Calculated properties

CuMg$_{24}$Ni$_{7}$O$_{32}$ (P4/mmm)
functional: r2SCAN+U
shear modulus μ: 106 GPa
Young's modulus: 266 GPa

Li$_{4}$BaMg$_{2}$ (Cmmm)
functional: r2SCAN+rVV10
shear modulus μ: 6 GPa
Young's modulus: 15 GPa

CaNi$_{8}$Co$_{3}$(PO$_{4}$)$_{8}$ (P1)
functional: r2SCAN+U
shear modulus μ: 52 GPa
Young's modulus: 133 GPa

HfTaC (Pnma)
functional: DFT-r2SCAN
shear modulus μ: 133 GPa
Young's modulus: 330 GPa

HfTaTc2 (Fm-3m)
functional: DFT-r2SCAN
shear modulus μ: 104 GPa
Young's modulus: 271 GPa

Sc$_{2}$Si$_{2}$O$_{7}$ (P$\bar{1}$)
functional: DFT-r2SCAN
shear modulus μ: 83 GPa
Young's modulus: 215 GPa
observed: Sc2Si2O7 (beta (type C), C2/m): Young's modulus = 229 GPa (ceramic, 300 K, nanoindentation)

BaInAlTe4 (P4/nbm)
functional: DFT-r2SCAN
shear modulus μ: 13 GPa
Young's modulus: 32 GPa

Ti2Nb2SiC3 (P63/mmc)
functional: DFT-r2SCAN
shear modulus μ: 130 GPa
Young's modulus: 331 GPa

Tl$_{2}$GeS$_{3}$ (P$\bar{1}$)
functional: DFT-r2SCAN
shear modulus μ: 7 GPa
Young's modulus: 19 GPa

InSn$_{2}$Sb (I$\bar{4}$2d)
functional: r2SCAN+rVV10
shear modulus μ: 21 GPa
Young's modulus: 55 GPa

Ca2NiO3Br (P4/nmm)
functional: r2SCAN+U+rVV10
shear modulus μ: 37 GPa
Young's modulus: 91 GPa

Y$_{2}$MgGe$_{2}$ (P4/mbm)
functional: DFT-PBEsol
shear modulus μ: 61 GPa
Young's modulus: 145 GPa

YCu$_{4}$Zn$_{2}$ (I4/mmm)
functional: r2SCAN+rVV10
shear modulus μ: 44 GPa
Young's modulus: 117 GPa

Mn$_{5}$Sn$_{3}$ (P6$_{3}$/mcm)
functional: DFT-r2SCAN
shear modulus μ: 32 GPa
Young's modulus: 82 GPa

Ru$_{16}$Si$_{15}$Sb (Fm$\bar{3}$m)
functional: DFT-r2SCAN
shear modulus μ: 119 GPa
Young's modulus: 310 GPa

MgTeO$_{4}$ (P2$_{1}$/c)
functional: DFT-r2SCAN
shear modulus μ: 97 GPa
Young's modulus: 238 GPa

CaPd$_{2}$Al$_{3}$ (P6/mmm)
functional: DFT-r2SCAN
shear modulus μ: 53 GPa
Young's modulus: 136 GPa

La6FeSn2 (Fm-3m)
functional: DFT-r2SCAN
shear modulus μ: 22 GPa
Young's modulus: 55 GPa

Sc5MgAu6 (Immm)
functional: r2SCAN+rVV10
shear modulus μ: 41 GPa
Young's modulus: 109 GPa

Sr$_{2}$Zn$_{2}$In (C2/c)
functional: DFT-r2SCAN
shear modulus μ: 23 GPa
Young's modulus: 57 GPa

Li2Mg3Si2 (R3m)
functional: r2SCAN+rVV10
shear modulus μ: 45 GPa
Young's modulus: 104 GPa

RbLiS (P4/nmm)
functional: r2SCAN+rVV10
shear modulus μ: 17 GPa
Young's modulus: 43 GPa

Ca2Pd4As3 (I-4m2)
functional: DFT-r2SCAN
shear modulus μ: 25 GPa
Young's modulus: 69 GPa

Cs$_{2}$BaNb$_{2}$O$_{7}$ (C2/m)
functional: DFT-r2SCAN
shear modulus μ: 29 GPa
Young's modulus: 74 GPa